Simulation summary

CuInSnSe4 [I-4] / DD-RSH-CAM / calculated band gap 1.57 eV [measured: CuInSnSe4 (tetragonal): band gap 0.71 eV]
LaTiNi$_2$ [Amm2] / GAM / calculated band gap 0.00 eV
Ba$_2$Mg$_2$As$_2$O [I4/mmm] / r²SCAN0 / calculated band gap 1.81 eV
2H-NbS$_2$, +4.5% [1$\bar{1}$00]/[0001] shear strain / LAK / calculated band gap 0.00 eV [measured: unstrained NbS2 (P63/mmc): band gap 0 eV (a metal, no gap)]
KTl2InBr4 [P2/m], -0.8% biaxial strain in the (100) plane / HSE06 hybrid DFT / calculated band gap 2.44 eV
ordered W$_{0.75}$Mo$_{0.25}$Se$_2$ [P$\bar{6}$m2] / HSE06 hybrid DFT / calculated band gap 1.45 eV
EuAgTeF [P4/nmm], on the lattice of EuAgSeF / BEEF-vdW / calculated band gap 0.26 eV
BaBiAsB$_2$O$_7$ [R3] / HSE06 hybrid DFT / calculated band gap 4.54 eV
AgTeF$_6$ [Fm$\bar{3}$m], under biaxial strain of +0.8% in the (111) plane / MS-B86bl / calculated band gap 0.00 eV
Cu3N [Pm-3m], +3% uniaxial strain along [111] / r²SCAN+rVV10 (remark: doubtful: the gap is so narrow that the bands may be crossed or inverted) / calculated band gap 0.11 eV [measured: unstrained Cu3N (Pm-3m): band gap 1.75 eV]
PtRhCu6 [P4/mmm] / HSE06 hybrid DFT / calculated band gap 0.00 eV
Rb2TiCl4Br2 [I4/m], on the lattice of Rb2ZrCl4Br2 / DD-RSH-CAM / calculated band gap 5.50 eV
tetragonal Ba₂CdWO₆ [I4/m, tetragonal], at 6 GPa / HSE06 hybrid DFT / calculated band gap 4.59 eV
NaScAs$_2$O$_7$ [C2] / mBEEF / calculated band gap 4.44 eV
YVOSe$_2$ [C2/m] / HISS (remark: doubtful) / calculated band gap 0.95 eV
ordered Cs$_{0.25}$K$_{0.75}$Cl [Cmmm] / M11 / calculated band gap 10.57 eV
La2PbTiO6 [R-3] / r2SCAN meta-GGA / calculated band gap 2.40 eV
ordered Hf$_{0.5}$Zr$_{0.5}$GeO$_4$ [Cm], at 20 GPa / r²SCAN+SOC / calculated band gap 4.87 eV
AuLaO2 [R-3m] / optPBE-vdW / calculated band gap 2.73 eV
LaYCu$_2$Al$_6$ [Amm2], lattice fixed to that of LaYCu$_2$In$_6$ / HSE06 hybrid DFT / calculated band gap 0.00 eV
WCo$_3$Al$_2$ [P4/mmm], under biaxial strain of +0.75% in the (001) plane / r2SCAN meta-GGA / calculated band gap 0.00 eV
BeCdZn2S4 [R3m], -1.5% biaxial strain in the (0001) plane / optB88-vdW / calculated band gap 1.61 eV
RbCsAg2Au2P2 [C2] / HISS+SOC / calculated band gap 1.56 eV
BeZnTe2 [P-4m2], +1.6% uniaxial strain along [110] / HSE12s / calculated band gap 2.58 eV
ordered CaS$_{0.5}$Se$_{0.5}$ [R$\bar{3}$m], +1.5% strain along the [0001] axis, no transverse cell relaxation / HSE06 hybrid DFT / calculated band gap 3.12 eV
ordered Sn$_{0.25}$Si$_{0.75}$ [Cmcm], lattice fixed to that of GeSi$_3$ / HSE06 hybrid DFT / calculated band gap 0.63 eV
L12 TiAl$_3$, ε_[110] = +1%, uniaxial / HSE12s / calculated band gap 0.00 eV [measured: unstrained TiAl3 (phase not stated): band gap 0 eV (metallic, no gap)]
AgTl$_3$P$_2$Se$_2$ [P$\bar{4}$m2] / SOGGA11-X (remark: doubtful: the run may have ended in a false, metastable or unconverged electronic or spin state) / calculated band gap 0.94 eV
SrAuIn [P$\bar{1}$] / HSE06 hybrid DFT / calculated band gap 0.00 eV
CsCuC$_2$ [P4$_2$/mmc] / DFT-LDA / calculated band gap 1.39 eV
Al$_2$Te$_5$ [Cmc2$_1$], biaxially strained by +2% in the (001) plane, cell otherwise fixed / r²SCANh+SOC / calculated band gap 1.61 eV
3R-MoS2 [R3m] / r²SCAN+D3(BJ) / calculated band gap 1.00 eV